First-principles data

When CuSnF7 (space group I4mm, tetragonal) is calculated with r²SCAN, the cell volume per atom is 12.8 A^3/atom.
We ran r²SCAN on I2O5 (space group Pc, monoclinic) and found that its cell volume per atom is 16.3 A^3/atom.
We ran r²SCAN on Th2Ru6BC (space group Fm-3m, cubic) (non-spin-polarized) and found that its cell volume per atom is 15.1 A^3/atom.
We ran GGA-PBE on BiCdSe2Br (space group Pnma, orthorhombic) and found that its cell volume per atom is 28.7 A^3/atom. In experiments on BiCdSe2Br (Pnma), the volume is 27.14 Å³/atom (293 K, diffraction).
When RhAl2 (space group I4/mmm) is calculated with r²SCAN, the cell volume per atom is 14.0 A^3/atom.
When Cr3CN (space group Cmcm, orthorhombic) (non-spin-polarized) is calculated with r²SCAN, the cell volume per atom is 8.7 A^3/atom.
When MnRuVO6 (space group P312, trigonal) is calculated with r2SCAN+U, the cell volume per atom is 10.4 A^3/atom.
When Li4V3O8 (space group R-3m, rhombohedral) is calculated with r2SCAN+U, the cell volume per atom is 9.0 A^3/atom.
When RhCuSi (space group Pnma, orthorhombic) is calculated with r²SCAN, the cell volume per atom is 12.4 A^3/atom.
When MgNi2Bi (space group Fm-3m) is calculated with r²SCAN, the cell volume per atom is 15.6 A^3/atom.
When K2AuP (space group Cmcm, orthorhombic) is calculated with r²SCAN, the cell volume per atom is 28.0 A^3/atom. Measurements on it find a volume of 27.90 Å³/atom (diffraction).
When CaB2C2 (space group I4/mcm, tetragonal) (non-spin-polarized) is calculated with r²SCAN, the cell volume per atom is 10.6 A^3/atom.
We ran r²SCAN on Na5Pu3O12 (space group P-6, hexagonal) and found that its cell volume per atom is 14.2 A^3/atom.
We ran r²SCAN on KB2PO6 (space group P21) and found that its cell volume per atom is 10.7 A^3/atom.
When Cs2Sn2S3 (space group I-4, tetragonal) is calculated with r²SCAN, the cell volume per atom is 39.3 A^3/atom.
We ran r²SCAN on Cu2PdF6 (space group P21, monoclinic) and found that its cell volume per atom is 12.2 A^3/atom.
When CaRuO3 (space group Pnma) is calculated with r²SCAN, the cell volume per atom is 11.3 A^3/atom. Experimentally, CaRuO3 (Pnma) has a volume of 11.29 Å³/atom (diffraction).
When Pb2ScTaO6 (space group R3) is calculated with r2SCAN+rVV10, the cell volume per atom is 13.4 A^3/atom.
When Co11VO16 (space group R-3m, rhombohedral) is calculated with r2SCAN+U, the cell volume per atom is 9.6 A^3/atom.
When monoclinic KClO3 (space group P21/m) is calculated with vdW-DF-cx, the cell volume per atom is 17.5 A^3/atom. In the lab, it shows a volume of 17.05 Å³/atom (diffraction).
We ran r2SCAN+U on CrVO3 (space group P-1, triclinic) and found that its cell volume per atom is 10.2 A^3/atom.
We ran GGA-PBE on Zr2CuIn5 (space group I4/mmm, tetragonal) and found that its cell volume per atom is 21.2 A^3/atom.
We ran r²SCAN on CsMnFeSb2 (space group P42/mmc, tetragonal) and found that its cell volume per atom is 30.7 A^3/atom.
When NaNiH3 (space group Pm-3m, cubic) is calculated with r²SCAN, the cell volume per atom is 7.8 A^3/atom.
When MgAu2O4 (space group I41/a) is calculated with r2SCAN+rVV10, the cell volume per atom is 11.6 A^3/atom.
When MnCoGeSi (space group P21) is calculated with r²SCAN, the cell volume per atom is 12.1 A^3/atom.
We ran r²SCAN on NaTcO(PO4) (space group Pna21) and found that its cell volume per atom is 12.3 A^3/atom.
When Bi2O2Se (space group P-3m1, trigonal) is calculated with r2SCAN+rVV10, the cell volume per atom is 19.2 A^3/atom. When Bi2O2Se (I4/mmm) is measured, the volume is 18.49 Å³/atom (diffraction).
We ran r²SCAN on Li8SnB (space group R-3m, rhombohedral) and found that its cell volume per atom is 15.4 A^3/atom.
When RbBiHf2O6 (space group Pmc21) is calculated with r²SCAN, the cell volume per atom is 14.4 A^3/atom.
We ran r2SCAN+U on TbMnMoO6 (space group C2/m, monoclinic) and found that its cell volume per atom is 11.7 A^3/atom.
When Zn2MnO3 (space group P31m) is calculated with r2SCAN+U, the cell volume per atom is 12.3 A^3/atom.